At the r2SCAN+rVV10 level, Pnma CaTiO3(100) on F-43m SiC(110) shows a work per unit area to separate the interface into two free surfaces of 3.08 J/m^2, a shortest nearest-neighbour distance across the interface of 1.67 Å and an interface dipole Δ of -1.85 eV.
At the r2SCAN+rVV10 with HSE06 band edges level, TiN(001) on ZrSiO4(101) (zircon structure) shows a ΦBn of 2.31 eV.
At the r2SCAN level, TaW₃ in Fm3̄m shows an average volume per atom of 16 Å³ per atom.
According to r2SCAN, Ti₆Sn₂N in Fm3̄m has a calculated band gap of 0.0 eV.
According to r2SCAN+rVV10 with HSE06 band edges, P63/mmc Hf3Al3C5(0001) on F-43m AlAs(110) (remark: this method failed a lab check: a barrier's change between two metals on one substrate) has a ΦBn of 1.12 eV and a ΦBp of 0.859 eV.
According to HSE06, BN in F-43m has a calculated smallest valence-to-conduction band separation at the same k-point of 10.61 eV. In the lab, BN (hexagonal (layered), P63/mmc) shows a smallest direct gap of 6.42 eV (film, 300 K, photocurrent excitation spectroscopy).
At the r2SCAN+rVV10 with HSE06 band edges level, the Co₂FeAl(111) (Fm3̄m)/MgSb₂O₆(001) (P4₂/mnm) contact (remark: this method failed a lab check: a barrier's change between two metals on one substrate) shows a ΦBn of 0.248 eV and a ΦBp of 3.02 eV.
At the r2SCAN+rVV10 with HSE06 band edges level, the Fe(110) (Im3̄m)/AlN(101̄0) (P6₃mc) contact (remark: this method failed a lab check: a barrier's change between two metals on one substrate) shows a ΦBn of 2.75 eV and a ΦBp of 2.90 eV.
According to r2SCAN+rVV10, MoS₂(0001) (P6₃/mmc) on a Ca₂AsI(0001) (R3̄m) substrate has a work per unit area to separate the interface into two free surfaces of 0.155 J/m^2, a shortest nearest-neighbour distance across the interface of 3.71 Å and an interface dipole Δ of 0.326 eV.
At the r2SCAN+rVV10 with HSE06 band edges level, Fm-3m SrF2(110) on R3c BiFeO3(11-20) shows a valence-band offset (SrF₂ minus BiFeO₃) of -3.44 eV and a conduction-band offset (SrF₂ minus BiFeO₃) of 2.25 eV.
At the r2SCAN+rVV10 with HSE06 band edges level, CsBr(110) (Pm3̄m) on a BaBiO₃(101̄) (C2/m) substrate shows a valence-band offset (CsBr minus BaBiO₃) of -1.83 eV and a conduction-band offset (CsBr minus BaBiO₃) of 3.15 eV.
At the r2SCAN+rVV10 level, Fm-3m CdF2(110) on Pnma Bi2S3(100) shows a work per unit area to separate the interface into two free surfaces of 0.600 J/m^2, a shortest nearest-neighbour distance across the interface of 2.47 Å and an interface dipole Δ of -0.571 eV.
According to r2SCAN+rVV10, MgCN₂(011̄2) (R3̄m) on a RbHoSe₂(101̄1) (R3̄m) substrate has a work per unit area to separate the interface into two free surfaces of 0.301 J/m^2, a shortest nearest-neighbour distance across the interface of 2.98 Å and an interface dipole Δ of 1.16 eV.
According to r2SCAN, Ta₃Re₂CoSi₂B in P6̄2m (remark: the magnetic order is undecided) has a magnetic moment of 0.0 μB/atom.
According to r2SCAN+rVV10, TaVC in P3m1 (partner: Al(001)) has a Wad on Al(001) (r²SCAN+rVV10) of 3.46 J/m^2 and a r2SCAN+rVV10 wetting ratio with Al(001) of 1.41.
According to HSE06 + spin-orbit coupling, the GaN/InₓGa₁₋ₓN (x = 0.375) interface grown on In₀.₂₅Ga₀.₇₅N(0001) (remark: this method failed a lab check: barrier for holes) has a valence-band offset (GaN minus In₀.₃₇₅Ga₀.₆₂₅N) of -0.190 eV.
According to r2SCAN+rVV10, CsO(010) (Immm) on a RbTmO₂(101̄4) (R3̄m) substrate has a work per unit area to separate the interface into two free surfaces of 0.510 J/m^2, a shortest nearest-neighbour distance across the interface of 2.58 Å and an interface dipole Δ of 0.201 eV.
According to r2SCAN+rVV10 with HSE06 band edges, the Au(100) (Fm3̄m)/PbBr₂(100) (Pnma) contact, lattice match 3 (remark: this method failed a lab check: a barrier's change between two metals on one substrate) has a ΦBn of 0.742 eV and a ΦBp of 2.77 eV.
According to r2SCAN+rVV10, TiS₃(001) (P2₁/m) on an InTaO₄(010) (P2/c) substrate has a work per unit area to separate the interface into two free surfaces of 0.383 J/m^2, a shortest nearest-neighbour distance across the interface of 2.99 Å and an interface dipole Δ of -0.569 eV.
According to r2SCAN+rVV10, R-3m PdCoO2(01-12) on I4/mmm WSi2(101) has a work per unit area to separate the interface into two free surfaces of 2.41 J/m^2, a shortest nearest-neighbour distance across the interface of 1.70 Å and a contact potential difference Φ(PdCoO₂) − Φ(WSi₂) of -0.148 eV.
At the r2SCAN+rVV10 with HSE06 band edges level, AlInAs₂(100) (P4̄m2) [zincblende (110)] on a Ba₃W₂O₉(011̄2) (R3̄c) substrate shows a valence-band offset (AlInAs₂ minus Ba₃W₂O₉) of 3.54 eV and a conduction-band offset (AlInAs₂ minus Ba₃W₂O₉) of 0.0159 eV.
At the r2SCAN+rVV10 level, P-3m1 Ta2C(0001) on F-43m BP(111)B, fit 2 shows a shortest nearest-neighbour distance across the interface of 2.39 Å and an interface dipole Δ of -0.165 eV.
At the r2SCAN+rVV10 with HSE06 band edges level, ZnO(0001)B (P6₃mc) on a MoS₂(0001) (R3m) substrate, lattice match 2 shows a valence-band offset (ZnO minus MoS₂) of 0.0682 eV and a conduction-band offset (ZnO minus MoS₂) of 1.18 eV.
At the dielectric-dependent PBE0 level, Al₂Zr₂O₇ on GaN (remark: a learned potential made the glass) shows a calculated insulator band gap of 6.33 eV.